DFT results

crystal  symmetry  case  method  computed energy gap [eV]  expt.
SrPt4Sb4P2  Cc, no. 9  -  SCAN0  1.30  -
InAl2N3  Pmn21, no. 31  -  PBE0  3.20  -
YSi2TaO8  I-4m2  -  DFT (PBEsol)  3.44  -
ReO3-type CaZrF6 (001)  -  4.3 Å film  DFT (r2SCAN)  6.80  -
2H-WS2  P63/mmc, no. 194  -  hybrid DFT (HSE06)  1.57  band gap = 1.4 eV (2H, bulk, indirect)
WMoS3Se  P2/m, no. 10  nanosheet, 2 layers  HSE12s  1.82  -
YPd2Si2  -  (100)-oriented slab, about 8 Å thick, with Pt for the outermost Pd  hybrid DFT (HSE06)  0.00  -
HgZnS2 (010)  Pna21, no. 33  4.0 Å film  hybrid DFT (HSE06)  3.11  -
Sb2AsTe2  C2/m, no. 12  -  vdW-DF2  0.00  -
Y2HfZrZn12  P-6m2, no. 187  -  hybrid DFT (HSE06)  0.00  -
KBiS2  P-3m1  -  hybrid DFT (HSE06)  1.92  KBiS2 (R-3m): band gap = 1.55 eV (powder, diffuse reflectance)
In5AsSb4 (010)  Imm2, no. 44  11.4 Å film  HISS  1.25  -
Mg2Si (010)  Pnma, no. 62  8.3 Å film  DFT (LDA)  0.00  bulk Mg2Si (antifluorite, Fm-3m): band gap = 0.77 eV (0 K)
HfTiB4 (100)  I-4m2, no. 119  4.8 Å film  HSE03  0.00  -
TaTiAl2  P4/mmm, no. 123  -  hybrid DFT (HSE06)  0.00  -
MgTiAu4 (110)  P4/mmm, no. 123  4.8 Å film  DFT (PBEsol)  0.00  -
Sc3FeAg2  Cmmm, no. 65  -  hybrid DFT (HSE06)  0.00  -
SbAlTe3  P21/m  -  SCAN  0.00  -
Ni4BC  I422, no. 97  -  SCAN  0.00  -
Ti3V2N4  C2/m  -  vdW-DF3-opt1  0.00  -
Co2Pt2Ni4Si3Ge  I4mm, no. 107  -  DFT (r2SCAN)  0.00  -
MgNi5  -  (010)-oriented slab, about 11 Å thick, with Pt for the outermost Ni  hybrid DFT (HSE06)  0.00  -
TiPt2Al  P4/mmm, no. 123  -  MS-B86bl  0.00  -
MgZr3Ir2NiGa2  Amm2  -  DFT (LDA)  0.00  -